First-principles data

Cu₂GeO₃ in Cc by optB88-vdW → average volume per atom 12.8 Å3/atom
AlY₂Si₂ in Immm, (001) in-plane biaxial strain of -0.5% by HISS → average volume per atom 20.0 Å3/atom; vs experiment: unstrained AlY2Si2 (Immm): volume 20.17 Å³/atom (diffraction)
Au, (111) in-plane biaxial strain of -3% by LDA → average volume per atom 16.3 Å3/atom; vs experiment: unstrained Au (Fm-3m): volume 16.88 Å³/atom (293 K, diffraction)
Tl₃TeCl in C2/m by rVV10 → average volume per atom 35.7 Å3/atom
WO₃ in Pbcm, uniaxial [100] strain of -1.5% by PBEsol → average volume per atom 13.8 Å3/atom; vs experiment: unstrained WO3 (P21/c): volume 13.24 Å³/atom (diffraction)
VGa₃O₇ in R3m, (112̄0) in-plane biaxial strain of +1% by GFN1-xTB (tight binding) → average volume per atom 12.0 Å3/atom
TaVAsP in Imm2 by PET-OMat-S (machine-learned potential) → average volume per atom 15.6 Å3/atom
MgSO₄ in I4₁/amd by r2SCAN → average volume per atom 10.1 Å3/atom; vs experiment: MgSO4 (Pnma): volume 11.35 Å³/atom (diffraction)
Rh₂ZrHf₃ in P4mm by HISS → average volume per atom 18.7 Å3/atom
CuAuV₄C₂ in P6̄m2 by SOGGA11 → average volume per atom 12.5 Å3/atom
W2Ti3C5 in P-6m2 by r2SCAN → average volume per atom 10.6 Å3/atom
Pd₂GeO₆ in C2/m by rVV10 → average volume per atom 11.7 Å3/atom
ZnAl2O4 spinel in Fd-3m, -2% biaxial strain in the (110) plane by optB88-vdW → average volume per atom 9.5 Å3/atom; vs experiment: unstrained ZnAl2O4 (Fd-3m): volume 9.44 Å³/atom (diffraction)
ZnCu₂AsS₄ in I4̄2m by SG4 → average volume per atom 18.8 Å3/atom
BaRbSbCl₆ in P312 by r2SCAN → average volume per atom 37.4 Å3/atom
Y₅B in C2/m by HSE06 (remark: doubtful: it relaxed to a cell whose proportions differ from the given one's by over 8%) → average volume per atom 29.9 Å3/atom